Simulation summary

We ran r²SCAN on tetragonal Co4P4PrSr [P4/mmm, #123] and found that its volume is 16 Å³/atom.
We ran r²SCAN on orthorhombic Ca2P2PtRh [Pmc21, #26] and found that its volume is 18 Å³/atom.
We ran r²SCAN on hexagonal Co4MnTh [P-6m2, #187] and found that its volume is 15 Å³/atom.
When NaIrIn5 [P4/mmm] is calculated with r²SCAN, the volume is 23 Å³/atom.
We ran r²SCAN on monoclinic Ag2Ga2S3Se [C2, #5] and found that its volume is 22 Å³/atom.
We ran r²SCAN on tetragonal O4RhSr2 [I4/mmm, #139] and found that its volume is 14 Å³/atom.
When cubic Ba4O19Ta6 [I23, #197] is calculated with r²SCAN+rVV10, the volume is 15 Å³/atom.
When Tl2Pd3Se4 [Fmmm] is calculated with r²SCAN, the volume is 25 Å³/atom.
When tetragonal BiDy5Ru2 [I4/mcm, #140] is calculated with r²SCAN, the volume is 25 Å³/atom.
When orthorhombic Co4NdPr [Pmmm, #47] is calculated with r²SCAN, the volume is 19 Å³/atom.
We ran r²SCAN on monoclinic Na3O4Sb [P2/c, #13] and found that its volume is 12 Å³/atom. When it is measured, the volume is 12.21 Å³/atom (diffraction).
We ran r²SCAN+rVV10 on orthorhombic CaSrZn3 [Cmcm, #63] and found that its volume is 25 Å³/atom.
When monoclinic O9Sb4Zn [P2/c, #13] is calculated with r²SCAN, the volume is 13 Å³/atom.
When L21 Co2MnTi is calculated with r²SCAN, the volume is 12 Å³/atom.
We ran r²SCAN+rVV10 on TiSnO4 [Cmm2] and found that its volume is 11 Å³/atom.
When trigonal CHfInNb [P-3m1, #164] is calculated with r²SCAN, the volume is 17 Å³/atom.
We ran r²SCAN on Cr5B2P [I4/mcm] and found that its volume is 10 Å³/atom.
When cubic O6Pb2ScTa is calculated with HSE06, the volume is 13 Å³/atom.
When monoclinic Ga2Sb2C4N2H16Se7 [C2/c, #15] is calculated with r²SCAN+rVV10, the volume is 15 Å³/atom.
When cubic Ga5O12Y3 [Ia-3d, #230] is calculated with r²SCAN0, the volume is 11 Å³/atom. As measured, it has a volume of 11.55 Å³/atom (diffraction).
When tetragonal Ag2BiCuTe4 [I-42m, #121] is calculated with r²SCAN+rVV10, the volume is 31 Å³/atom.
When triclinic CrO8P2SrZn [P-1, #2] is calculated with r²SCAN+U, the volume is 12 Å³/atom.
When Ag3Au2 [P-1] is calculated with r²SCAN, the volume is 17 Å³/atom.
When rhombohedral Cd2EuI6 [R-3m, #166] is calculated with r²SCAN+rVV10, the volume is 38 Å³/atom.
We ran r²SCAN on cubic SrTiO3 [Pm-3m] and found that its volume is 12 Å³/atom. Measurements on it find a volume of 11.91 Å³/atom (diffraction).
When MgMnTi2O6 [R3] is calculated with r²SCAN, the volume is 10 Å³/atom.
We ran r²SCANh on MgCdSe2 [P-4m2] and found that its volume is 27 Å³/atom.
When Ni2TiIn [Fm-3m] is calculated with revTPSS, the volume is 14 Å³/atom.
When tetragonal CuDyOSe [P4/nmm, #129] is calculated with r²SCAN, the volume is 16 Å³/atom.
When cubic BiRhS [P213, #198] is calculated with r²SCAN+rVV10, the volume is 19 Å³/atom.
We ran r²SCAN on monoclinic Ni3Zn9Zr [C2/m, #12] and found that its volume is 14 Å³/atom.
When HgCdTe2 [R3m] is calculated with r²SCAN+rVV10, the volume is 35 Å³/atom.